Simulation summary

Compound; Space group; System; Theory; Remark; Result; expt.
HfRh3; Pm-3m; -; DFT (r2SCAN); -; "D(E) averaged from about 0.2 eV below to about 0.2 eV above E_F 0.790 states/eV per atom; Fermi velocity averaged over the Fermi surface 4.702 10⁵ m/s; ħω_p (directional average) 6.125 eV; directionally averaged resistivity–mean free path product 7.522 10⁻¹⁶ Ω m²"; -
cubic BAs; -; -1.2% biaxial strain in the (111) plane; PET-OMAD-S (machine-learned potential); -; "E_strained − E_unstrained 4.173 meV per atom; half-trace of the in-plane stress tensor (compression negative) -4.210 GPa"; -
WC-type MoC; -; at 10 GPa; DFT (PBEsol); without LO-TO splitting; maximum zone-center phonon frequency (no LO-TO splitting) 633 cm⁻¹; -
rock-salt KBr; Fm-3m; -; DFT (PBE); -; average volume per atom 38 Å^3/atom; volume 35.69 Å³/atom (diffraction)